First-principles data

When ZnCuF4 (Cmmm, no. 65) is calculated with r²SCAN+U, the Cu–F nearest-neighbor distance is 1.90 Å and the Zn–F nearest-neighbor distance is 1.96 Å.

We ran DFT (r2SCAN) on AlZnAg2Mg (P3m1, no. 156) and found that its magnitude of the Zn quadrupole coupling constant is 16.9 MHz, its highest nuclear quadrupole resonance frequency of zinc is 5.08 MHz, its zz component of the Al electric-field-gradient tensor in its principal axis system is -2.83 ×10²¹ V/m², its asymmetry parameter η of the Al EFG tensor is 0.00, its magnitude of the Al quadrupole coupling constant is 10.0 MHz and its highest nuclear quadrupole resonance frequency of aluminum is 3.01 MHz.

We ran r²SCAN+rVV10 on Tl4GeS4 (Cc) and found that its elastic tensor component C11 is 27.3 GPa, its elastic tensor component C12 is 17.5 GPa, its elastic tensor component C13 is 23.6 GPa, its elastic tensor component C22 is 35.3 GPa, its elastic tensor component C23 is 16.4 GPa and its elastic tensor component C33 is 34.3 GPa.

We ran DFT (r2SCAN) on Pd2La3Ge3 (Cmcm, no. 63) and found that its mean imaginary dielectric constant ε₂ due to interband transitions at wavelengths of 800 to 2500 nm is 26.

We ran DFT (r2SCAN) on Ti2ZrScSb2 (I4mm, no. 107) and found that its Fermi-level DOS including spin-orbit effects is 0.45 per eV per atom.

When Hf3N2 (R-3c, no. 167) is calculated with DFT (r2SCAN) (remark: metallic, and in good metals electrons carry most of the heat), the Pugh's ductility index (B/G) is 1.62, the speed of longitudinal sound waves is 5.49 km/s, the transverse sound velocity is 3.19 km/s, the Debye sound velocity vD is 3.54 km/s, the Debye characteristic temperature is 440 K and the minimum lattice contribution to the thermal conductivity is 1.1 W/mK.

When Dy4Ni13C4 (Cmmm) is calculated with DFT (r2SCAN), the density of electronic states at εF is 0.47 per eV per atom.

When Ag3FeC6N6 (P-31m, no. 162) is calculated with DFT (r2SCAN), the volume is 18.0 Å3/atom.

When InCoF5 (C2/c, no. 15) is calculated with r²SCAN+U, the elastic tensor component C11 is 191 GPa, the elastic tensor component C12 is 40.6 GPa, the elastic tensor component C13 is 66.4 GPa, the elastic tensor component C22 is 173 GPa, the elastic tensor component C23 is 87.4 GPa and the elastic tensor component C33 is 146 GPa.

We ran hybrid DFT (HSE06) on MoNaKBr6 (P-31c, no. 163) and found that its theoretical Eg is 1.16 eV.

We ran DFT (r2SCAN) on cubic KClO4 (F-43m, no. 216) and found that its hydrostatic pressure coefficient of the energy gap is 86.4 meV/GPa, its theoretical volume deformation potential of the band gap aV is -1.57 eV, its theoretical derivative of the smallest direct gap with respect to ln V is -1.59 eV and its inverse volume compressibility is 18.2 GPa. In the lab, KClO4 (Pnma) shows a bulk modulus of 19.3 GPa.

We ran r²SCAN+rVV10 on defect chalcopyrite Ga2CdSe4 and found that its bulk elastic modulus is 41 GPa. Experiment gives it a bulk modulus of 42 GPa (defect chalcopyrite, high-pressure X-ray diffraction).

We ran DFT (r2SCAN) on Rh2Ni2La3Ge4 (Immm, no. 71) and found that its mean imaginary dielectric constant ε₂ due to interband transitions at wavelengths of 800 to 2500 nm is 32.

We ran r²SCAN+U on VNa4O4 (P-1, no. 2) and found that its volume is 13.6 Å3/atom.

We ran r²SCAN+U on Mn3Ba5O12Cl apatite and found that its hole effective mass in the ab plane is 19 m0 and its c-axis hole effective mass is 4.4 m0.

When IrBi2AgO8 (Cmmm, no. 65) is calculated with DFT (r2SCAN), the avg. Bader charge (Ag) is 1.12 e, the avg. Bader charge (Bi) is 2.33 e, the avg. Bader charge (Ir) is 2.19 e and the avg. Bader charge (O) is -1.00 e.